crystal; symmetry; system; experimental value; functional; remark; result
CuO; I4/m; neutral Cu vacancy, 32-atom cell, O-rich; -; SevenNet-l3i5 (machine-learned potential); -; defect formation energy 0.01 eV
C14 NbCo2; P63/mmc; -; -; r2SCAN+rVV10; -; "density of states within about 0.4 eV of the Fermi level 1.139 states/eV per atom; spin polarisation near the Fermi level -20.25 %; largest spin moment on one atom 1.809 μB"
CaY2In9; P4/mmm; -; -; hybrid DFT (HSE06); -; density of states within about 0.4 eV of the Fermi level 0.401 states/eV per atom
TiNi4Cu3; I4/mmm; -; -; MS1; -; calculated band gap 0.00 eV
Ti2TaZn; P4/mmm; (110) surface plane, 9.1 Å thick film; -; DFT (PBEsol); doubtful: the cells may differ in a second way, such as a distortion that only some of them made, so their differences needn't come from the stated change; density of states within about 0.2 eV of the Fermi level 1.377 states/eV per atom
SrV3O8; C2/m; (100) surface plane, 4.3 Å thick film; -; SOGGA; -; electron affinity 5.27 eV
KPb2C2O6F; P63/mmc; -; band gap 3.9 eV (UV-vis absorption edge); TASK; -; calculated band gap 4.77 eV
HfTi2TaN4; P3m1; -; -; MS1; -; density of states within about 0.4 eV of the Fermi level 0.356 states/eV per atom
Ba2Ag2NiO2Se2; I4/mmm; antimony replacing selenium, site fraction 1/8; -; HISS; -; largest spin moment on one atom 1.758 μB
GeSi4; I-4m2; neutral vacant silicon site (site 2 of 5), Si-rich environment, 50 atoms per supercell; -; PET-OMat-S (machine-learned potential); -; defect formation energy 3.58 eV
C11b Cr2Al; I4/mmm; scandium replacing aluminum, site fraction 1/9; -; rSCAN; -; density of states within about 0.4 eV of the Fermi level 0.741 states/eV per atom
Ag3Cu3P2S8; P1; lead replacing silver (site 3 of 3), site fraction 1/6; -; vdW-DF2; -; "net spin moment of the cell 0.998 μB; largest spin moment on one atom 0.169 μB"
Ti3Si; Pm-3n; niobium replacing titanium, site fraction 1/24; -; hybrid DFT (HSE06); doubtful: the cells may differ in a second way, such as a distortion that only some of them made, so their differences needn't come from the stated change; substitution energy -0.25 eV
MgCd3Pt6Si2; R3m; -; -; N12; -; calculated band gap 0.00 eV
mullite-type Bi2Al4O9; -; zirconium replacing bismuth, site fraction 1/4; -; WC; doubtful: the moment doesn't fit the electron count, so bands are partly filled on this k-mesh; "calculated widest gap near the Fermi level 2.719 eV; calculated gap between filled and empty levels 0.000 eV"
LuCuAs2; P4/nmm; (100) surface, 3.8 Å film; -; r2SCAN+SOC; doubtful; density of states within about 0.2 eV of the Fermi level 0.141 states/eV per atom